La2O(CN2)2 in #15 by GW (G0W0@r2SCAN) → calculated least direct gap 5.47 eV, calculated band gap with spin-orbit coupling 5.23 eV, calculated least direct gap with spin-orbit coupling 5.47 eV
Sr2LaWN4 in #31 by HSE06 → calculated least direct gap 0.41 eV, calculated band gap with spin-orbit coupling 0.37 eV
rutile (titanium dioxide), geometry optimized with r2SCAN by G0W0@r2SCAN → calculated least direct gap 3.20 eV; vs measured: smallest direct gap 3.2 eV (rutile)
CaYCuSe2S in #63 by GW (G0W0@r2SCAN) → calculated least direct gap 2.65 eV, calculated band gap with spin-orbit coupling 2.23 eV, calculated least direct gap with spin-orbit coupling 2.63 eV
cubic perovskite AgZnF3 by GW (G0W0@r2SCAN) → calculated least direct gap 6.48 eV, quasiparticle weight at valence top 0.79, quasiparticle weight at conduction bottom 0.86, calculated band gap with spin-orbit coupling 5.49 eV, calculated least direct gap with spin-orbit coupling 6.25 eV
KCu3S2 in #12, geometry optimized with r2SCAN by G0W0@PBE → calculated least direct gap 1.44 eV; vs measured: band gap 1.46 eV (powder, UV-vis absorption)
monoclinic silver orthovanadate by GW (G0W0@r2SCAN) → calculated least direct gap 2.59 eV, quasiparticle weight at valence top 0.73, quasiparticle weight at conduction bottom 0.77, calculated band gap with spin-orbit coupling 2.18 eV, calculated least direct gap with spin-orbit coupling 2.58 eV
Cu2CdGeSe2S2 in #5 by GW (G0W0@r2SCAN) → calculated least direct gap 1.12 eV, calculated band gap with spin-orbit coupling 1.11 eV, calculated least direct gap with spin-orbit coupling 1.11 eV
wurtz-stannite Cu2CdSiS4, geometry optimized with r2SCAN by G0W0@r2SCAN → calculated least direct gap 2.35 eV; vs measured: band gap 2.45 eV (orthorhombic)
ThSe2 (thorium diselenide) in #62 by GW (G0W0@r2SCAN) → calculated least direct gap 1.41 eV, calculated band gap with spin-orbit coupling 1.25 eV, calculated least direct gap with spin-orbit coupling 1.25 eV
Cs2AgF6 in #139 by r²SCAN → calculated least direct gap 0.68 eV
Cu2GeSe3 (copper germanium selenide) in #9 by GW (G0W0@HSE06) → calculated least direct gap 0.55 eV; vs measured: band gap 0.81 eV (300 K, optical absorption edge)
wurtzite zinc oxide in #186, geometry optimized with r2SCAN by G0W0@r2SCAN → calculated least direct gap 3.14 eV; vs measured: band gap 3.44 eV
H-type lanthanum disilicate in #2 by GW (G0W0@r2SCAN) → calculated least direct gap 7.76 eV, calculated band gap with spin-orbit coupling 7.70 eV, calculated least direct gap with spin-orbit coupling 7.73 eV
Ti3O5(OH)2 in C2/m, on the r2SCAN+rVV10 structure by G0W0@PBE → calculated least direct gap 5.05 eV; vs measured: Ti3O5(OH)2 (layered trititanate, C2/m): band gap 3.65 eV (nanostructure, UV-vis diffuse reflectance)
CuAu-ordered CuInTe2 in P-4m2 by GW (G0W0@r2SCAN) → calculated least direct gap 0.83 eV, calculated band gap with spin-orbit coupling 0.66 eV, calculated least direct gap with spin-orbit coupling 0.66 eV; vs measured: CuInTe2 (I-42d): band gap 0.95 eV; CuInTe2 (chalcopyrite, I-42d): band gap 0.98 eV
Ag3SbSe4 in #121 by GW (G0W0@HSE06) → calculated least direct gap 0.79 eV
CdCoTeO6 in P-31c by HSE06 → calculated least direct gap 2.75 eV, calculated band gap with spin-orbit coupling 2.70 eV
BaLaAlO4 in #19 by GW (G0W0@r2SCAN) → calculated least direct gap 6.77 eV, calculated band gap with spin-orbit coupling 6.76 eV, calculated least direct gap with spin-orbit coupling 6.76 eV
CaNiN in P4/mmm by r²SCAN → calculated least direct gap 0.26 eV
BaCu2GeS4 in #152, geometry optimized with r2SCAN by G0W0@r2SCAN → calculated least direct gap 2.41 eV; vs measured: band gap 2.47 eV (powder)
Na2UF8 in #139 by GW (G0W0@r2SCAN) → calculated least direct gap 6.26 eV, quasiparticle weight at valence top 0.73, quasiparticle weight at conduction bottom 0.72, calculated band gap with spin-orbit coupling 6.08 eV, calculated least direct gap with spin-orbit coupling 6.13 eV
Fr2CoCl6 in Fm-3m by r2SCAN+U+rVV10 → calculated least direct gap 0.85 eV, calculated band gap with spin-orbit coupling 0.81 eV
Cu2MgSiSeS3 in #8 by GW (G0W0@r2SCAN) → calculated least direct gap 2.86 eV, calculated band gap with spin-orbit coupling 2.85 eV, calculated least direct gap with spin-orbit coupling 2.85 eV
Ruddlesden-Popper strontium orthotitanate, geometry optimized with r2SCAN by G0W0@r2SCAN, plus r2SCAN's shift by spin-orbit coupling → calculated least direct gap 4.07 eV
Cu2ZnSnS4 (CZTS) in #82, geometry optimized with r2SCAN by G0W0@r2SCAN, plus r2SCAN's shift by spin-orbit coupling → calculated least direct gap 1.17 eV
BaCu3InS4 in #40 by GW (G0W0@r2SCAN) → calculated least direct gap 2.01 eV, calculated band gap with spin-orbit coupling 1.97 eV, calculated least direct gap with spin-orbit coupling 2.01 eV; vs measured: band gap 2.02 eV (UV-vis diffuse reflectance)
hexagonal lanthanum oxide in #164 by GW (G0W0@r2SCAN) → calculated least direct gap 5.77 eV, calculated band gap with spin-orbit coupling 5.57 eV, calculated least direct gap with spin-orbit coupling 5.76 eV; vs measured: band gap 5.4 eV; La2O3 (C-form, Ia-3): optical gap 5.6 eV (film, onset of strong absorption, UV absorption edge)
AgCd2InS4 in #8 by GW (G0W0@r2SCAN) → calculated least direct gap 1.52 eV, calculated band gap with spin-orbit coupling 1.51 eV, calculated least direct gap with spin-orbit coupling 1.51 eV
MgCuAs in P4/nmm by GW (G0W0@HSE06) → calculated least direct gap 0.52 eV, quasiparticle weight at valence top 0.74, quasiparticle weight at conduction bottom 0.75, calculated band gap with spin-orbit coupling 0.37 eV, calculated least direct gap with spin-orbit coupling 0.46 eV
Ba2CoSbO6 in C2/m by HSE06 → calculated least direct gap 2.63 eV, calculated band gap with spin-orbit coupling 2.62 eV
AgIn2AsTe2 in I-4m2 by GW (G0W0@HSE06) → calculated least direct gap 0.74 eV